DFT results

calcite-type indium borate (R-3c) by GW (G0W0@PBE) -> computed energy gap 4.49 eV [experiment: band gap = 5.4 eV (powder)]
CuAu-ordered AlInAs2 (P-4m2), +1.6% [110] uniaxial strain, lateral dimensions fixed by HSE06 -> computed energy gap 1.26 eV
NbCo6Ge6 (P6/mmm), on the lattice of NbRh6Ge6 by PBEsol -> computed energy gap 0.00 eV
vacancy-ordered double perovskite cesium hexabromoplatinate by LDA -> computed energy gap 1.21 eV [experiment: optical gap = 1.88 eV (powder)]
SnZr2SiO8 (P-42m), pressurized to 7.5 GPa by PBEsol -> computed energy gap 2.85 eV
Ge2SSe (Pmn2_1) by optB88-vdW -> computed energy gap 1.02 eV [experiment: Ge2SSe (alloy, Pnma): band gap = 1.38 eV (polarised absorption and photoreflectance)]
MgZnO2 (P-4m2), -1% biaxial strain parallel to (001) by GW (G0W0@PBE) -> computed energy gap 3.86 eV [experiment: Mg0.5Zn0.5O (alloy): band gap = 4.5 eV (film, metastable solid solution)]
wurtzite GaAs (P63mc), +6.75% shear strain between [11-20] and [1-100] by GW (G0W0@PBE) -> computed energy gap 0.94 eV [experiment: unstrained GaAs (zincblende, F-43m): band gap = 1.43 eV]
Hf5SiN8 (I-4) by LDA -> computed energy gap 1.75 eV
Ga2TeSe (P-3m1), ε_[0001] = -1.2%, uniaxial by HSE06 -> computed energy gap 1.03 eV [experiment: GaTe0.5Se0.5 (alloy, monoclinic, C2/m): band gap = 1.8 eV (nanostructure, photoluminescence)]
gallium(III) sulfide (Imm2), pressurized to 2 GPa by GW (G0W0@PBE) -> computed energy gap 2.94 eV [experiment: Ga2S3 (Cc) at ambient pressure: band gap = 3.4 eV]
HgZnS2 (Cm), +1.5% biaxial strain in the (010) plane by PBE0@PBE -> computed energy gap 1.98 eV
Hf2ZrTiO8 (P2) by PBEsol -> computed energy gap 3.01 eV
inverse Heusler Mn2CoGe (F-43m), ε_[001] = +0.5%, uniaxial by SCAN (remark: doubtful) -> computed energy gap 0.00 eV
SnGe7 (Amm2), ε_[100] = +2%, uniaxial by optB88-vdW -> computed energy gap 0.00 eV [experiment: SnGe7 (alloy, Fd-3m): band gap = 0.44 eV (film, 295 K, micro-photoluminescence peak of the direct band-edge emission)]
CdSe2O5 (C2/c) by HSE06@PBE -> computed energy gap 4.55 eV
paraelectric LiNbO3 (R-3c), +1% biaxial strain in the (0001) plane by AM05 -> computed energy gap 2.33 eV [experiment: unstrained LiNbO3 (R3c): optical gap = 3.8 eV (single crystal, approximate, absorption edge at 330 nm)]
CuLaScO4 (I4mm) by PBE -> computed energy gap 0.00 eV
ZnGeO3 (R-3), on the lattice of ZnSnO3 by PBE -> computed energy gap 0.83 eV
GaAlPSb (Cm) by HSE06@PBE -> computed energy gap 1.08 eV
potassium bromide (Fm-3m), lattice fixed to that of RbBr by HSE06 -> computed energy gap 5.21 eV [experiment: unstrained KBr (Fm-3m): band gap = 7.4 eV]
Ga3AlN4 (P3m1) by HSE06@PBE -> computed energy gap 3.39 eV [experiment: Ga3AlN4 (alloy, P63mc): band gap = 3.95 eV (film, 106 nm, 300 K, spectroscopic ellipsometry)]
Cd2Zn4S3Te3 (Cm), +3% biaxial strain parallel to (001) by HSE06@PBE -> computed energy gap 1.35 eV
Ba6AgIn (P-6m2), pressurized to 1 GPa by PBEsol -> computed energy gap 0.00 eV